Computed values

trigonal K₃H₂ (#164) by rev-vdW-DF2 → mean atomic volume 30.1 Å³/atom
trigonal GeSb₂O₆ (#149) by r²SCAN+rVV10 → magnetic moment 0.00 μB/atom
Cu3Au-type MgPt₃ by PBE → mean atomic volume 15.5 Å³/atom; vs measured: MgPt3 (P4/mmm): volume = 14.00 Å³/atom (diffraction)
L10 NiZn (#123), wavelength: 633, thickness: 10 by r²SCAN, for the best-conducting or the mean polarisation → lowest plasmon energy for the most conductive or the average polarisation 13.28 eV
NaLi5As2 (R-3m) by r2SCAN → mean atomic volume 15.3 Å³/atom
tetragonal Li₅NCl₂ (#119) by r²SCAN+D4 → magnetic moment 0.00 μB/atom
PbThSe (P4/nmm) by linear response in PBEsol → total EPC strength 0.22
trigonal Rb₂Zn₄As₃H (#164) by an independent-particle absorption spectrum (r²SCAN+D3, shifted to HSE06's gap) → photon energy at α = 1 × 10⁴ cm⁻¹ 1.67 eV, independent-particle electronic dielectric constant 8.87, optical absorption coefficient α at 1310 nm 0.33 per μm, polarization anisotropy of the absorption onset 0.39 eV, theoretical optical absorption edge minus bandgap 0.93 eV
rhombohedral Ba₂NF (#166) by r²SCAN+rVV10 → magnetic moment 0.00 μB/atom
rhombohedral Mg₂Pt₃O₈ (#166) by GW (G₀W₀@r²SCAN) → theoretical band gap 3.56 eV
Sc3ReC4 (Immm), wavelength: 633, thickness: 10 by PBE, from the optical spectrum → intraband plasma frequency 2.53 eV
orthorhombic Cs₂SnP₂ (#72) by r²SCAN+rVV10 → ρ 4.05 g cm⁻³, cohesion energy 2.95 eV per atom
β-diantimony tetroxide (#15) by HSE06 → theoretical smallest direct band-gap energy Eg,dir 3.58 eV, bandgap calculated with spin–orbit coupling (SOC) 3.49 eV, ρ 6.60 g cm⁻³, ΔE vs. competing phases -68 meV/atom; vs measured: SbO2 (phase not stated): density = 6.641 g/cm³ (powder, specific gravity, heated at 740-830 C for 21 h); SbO2 (Pna21): band gap = 3.26 eV (powder, UV-vis absorption at room temperature)
orthorhombic aluminum thiophosphate (AlPS₄) (#23) by r²SCAN+rVV10 → electron effective mass m* 1.05 m₀
rhombohedral SrCaTi₂O₆ (#146) by r2SCAN → magnetic moment 0.00 μB/atom
rhombohedral Tm₆UO₁₂ (#148) by r2SCAN → lattice thermal conductivity along the most conductive direction at room temperature (BTE, r2SCAN) 6.24 W m-1 K-1, phonon mean-free-path at a normalised accumulated thermal conductivity of 0.5 at room temperature (Peierls–Boltzmann equation, r²SCAN) 69.9 nm, average LTC at room temperature excluding isotope scattering, from r2SCAN Boltzmann transport calculations 5.16 W m-1 K-1, four-phonon contribution to the total scattering rate of heat-carrying phonons at room temperature (BTE, r2SCAN) 14 %